DFT results

When In2GaAl2Sb5 [#8] (under biaxial strain of -3% in the (001) plane) is calculated with rSCAN, the calculated min. direct gap is 0.808 eV.
When SnReS4 [#187] is calculated with rVV10, the density is 5.759 g/cc, the mean nearest-neighbour (NN) spacing is 2.533 Å, the a-axis lattice constant is 3.477 Å, the cell parameter along the c axis is 11.93 Å and the average distance from the Re site to its 6 nearest neighbors is 2.461 Å.
We ran r2SCAN meta-GGA on a two-dimensional (2D) nanosheet of CAsH6F and found that its vertical distance between the top and bottom atoms is 2.694 Å, its a-axis lattice constant is 5.330 Å and its average distance from the As site to its 3 nearest neighbors is 1.551 Å.
We ran DFT-LDA on Hf2WTaO8 [#65] and found that its density is 10.02 g/cc, its mean nearest-neighbour (NN) spacing is 2.019 Å, its a-axis lattice constant is 6.720 Å, its lattice parameter b is 6.864 Å and its cell parameter along the c axis is 6.104 Å.
We ran WC on cubic PbTiO3 [Pm-3m] (started as Pm-3m) and found that its calculated min. direct gap is 1.574 eV.
When BaYFe4O7 [#1] is calculated with r2SCAN meta-GGA, the magnetic moment is 0.07 μB/atom.
We ran MACE-MPA-0 (machine-learned potential) on La2NiO4 [#69] (+6.75% [001]/[110] shear strain) (remark: doubtful: the cells may differ in a second way, such as a distortion that only some of them made, so their differences needn't come from the stated change) and found that its E_strained − E_unstrained is 8.910 meV per atom.
We ran HSE06 hybrid DFT on TiGeO4 [#216] and found that its calculated band-gap energy is 5.92 eV.
We ran HSE06@PBE on Cd2Ta2O7 [Fd-3m] (+6.75% shear strain between [001] and [110]) and found that its calculated band-gap energy is 3.52 eV. As measured, unstrained Cd2Ta2O7 (Fd-3m) has a band gap of 3.35 eV.
When KLiH2S2 [#115] is calculated with PBE+D3(BJ), the average electron effective mass is 0.44 m_0.
When YScAlN3 [#38] is calculated with MACE-MPA-0 (machine-learned potential), the ΔH_f is -1.38 eV/atom.
When L10 FePt [#123] ((001) in-plane biaxial strain of +1.6%, no out-of-plane cell relaxation) is calculated with WC, the magnetic moment is 1.64 μB/atom. In experiments on unstrained FePt (P4/mmm), the net moment is 1.7 μB/atom.
We ran r2SCAN meta-GGA on MgCdZnO3 [#156] ((0001) in-plane biaxial strain of +1%, no out-of-plane cell relaxation) (remark: without LO-TO splitting) and found that its highest-frequency Γ mode without LO–TO splitting is 617 cm-1.
When BiScO3 [#161] (under biaxial strain of -1.5% in the (0001) plane) is calculated with LDA+SOC, the average electron effective mass is 0.83 m_0.
When BaAl2ZrO6 [#155] is calculated with DFT (PBEsol), the a-axis lattice constant is 5.348 Å, the cell parameter along the c axis is 13.12 Å, the density is 5.802 g/cc and the mean nearest-neighbour (NN) spacing is 1.996 Å.
We ran DFT (PBEsol) on BaSrTi2O6 [Pmm2] (+1.5% uniaxial strain along [100]) and found that its average electron effective mass is 0.58 m_0.
We ran r2SCAN meta-GGA on Ga2AlBSb4 [#8] and found that its a-axis lattice constant is 13.88 Å, its lattice parameter b is 4.180 Å, its cell parameter along the c axis is 7.308 Å, its density is 5.278 g/cc, its mean nearest-neighbour (NN) spacing is 2.480 Å and its ∠(a, c) of the conventional cell is 99.70 deg.
We ran RPBE+D3 on GaSe [#225] and found that its V/N is 21.0 Å^3/atom. Measurements on GaSe (P63/mmc) find a volume of 24.24 Å³/atom (diffraction).
We ran r2SCAN meta-GGA on CoNiSi2 [#31] (under biaxial strain of +2% in the (001) plane) and found that its average DOS within approximately ±0.2 eV of the Fermi level is 0.308 states/eV per atom.
We ran SevenNet-l3i5 (machine-learned potential) on NbMo3 [Cmmm] and found that its Hill-averaged shear modulus G_H is 38.35 GPa, its VRH-averaged elastic modulus E is 109.3 GPa, its Poisson's ratio (Hill) is 0.425, its longitudinal wave velocity of the polycrystalline aggregate is 5.519 km/s, its shear sound speed (polycrystalline) is 1.995 km/s and its Debye temperature Θ_D from the average sound velocity is 265.5 K.
We ran DFT (PBEsol) on SnGeSi6 [#111] (+1.5% [110] uniaxial strain) (remark: doubtful: the gap is so narrow that the bands may be crossed or inverted) and found that its calculated min. direct gap is 0.049 eV.
We ran r2SCAN+D3(BJ) on Mg2SbTe2 [P63/mmc] (remark: doubtful) and found that its average DOS within approximately ±0.2 eV of the Fermi level is 0.818 states/eV per atom.
When LiAc4HgGe2 [#166] is calculated with r2SCAN meta-GGA, the ΔH_f is -0.48 eV/atom.
We ran DFT (PBE) on BiAlO3 [#12] and found that its V/N is 13.0 Å^3/atom.